Crystal & Symmetry & Method & Remark & Highest zone-center phonon [cm⁻¹] & observed \\
\hline
9R-barium ruthenate & R$\bar{3}$m, no. 166 & HSEsol & without LO-TO splitting & 731 & highest zone-centre phonon = 625 cm⁻¹ (9-layer polytype, single crystal, 300 K, Raman scattering) \\
BaFe12O19 & P63/mmc & PBE+U & without LO-TO splitting & 665 & BaFe12O19 (M-type hexaferrite (magnetoplumbite), P63/mmc): highest zone-centre phonon = 720 cm⁻¹ (film, Raman scattering) \\
monoclinic CoLi$_{3}$MnNiO$_{6}$ & C2, no. 5 & revPBE+D3 & without LO-TO splitting & 584 & - \\
cubic zinc sulfide & - & AM05 & without LO-TO splitting & 273 & highest zone-centre phonon = 278 cm⁻¹ (at 16 K, by Raman scattering) \\
rock-salt ytterbium telluride & - & PBE0 & without LO-TO splitting & 103 & zone-centre TO phonon = 98 cm⁻¹ (IR) \\
B2 thallium chloride & - & r2SCAN+rVV10 & without LO-TO splitting & 61 & zone-centre TO phonon = 63.71 cm⁻¹ \\
orthorhombic yttrium orthoferrite & Pnma, no. 62 & revPBE & without LO-TO splitting & 536 & - \\
orthorhombic silver tungstate & Pnn2, no. 34 & PET-OMat, harmonic, on a structure that the potential relaxed and DFT didn't & without LO-TO splitting & 835 & Ag2WO4 (Fd-3m): highest zone-centre phonon = 912 cm⁻¹ (powder, micro-Raman) \\
AgGaTe2 & I-42d & MS2 & without LO-TO splitting & 203 & - \\
AlCTi$_{2}$ MAX phase & - & r2SCAN-L & without LO-TO splitting & 641 & - \\
rock-salt rubidium iodide & - & r2SCAN+D3 & without LO-TO splitting & 80 & RbI (Fm-3m): highest zone-centre phonon = 76 cm⁻¹ (film, far-infrared transmission) \\
rhombohedral cuprous chromite & R$\bar{3}$m, no. 166 & MS2 & without LO-TO splitting & 705 & highest zone-centre phonon = 703 cm⁻¹ (3-layer polytype, powder, Raman) \\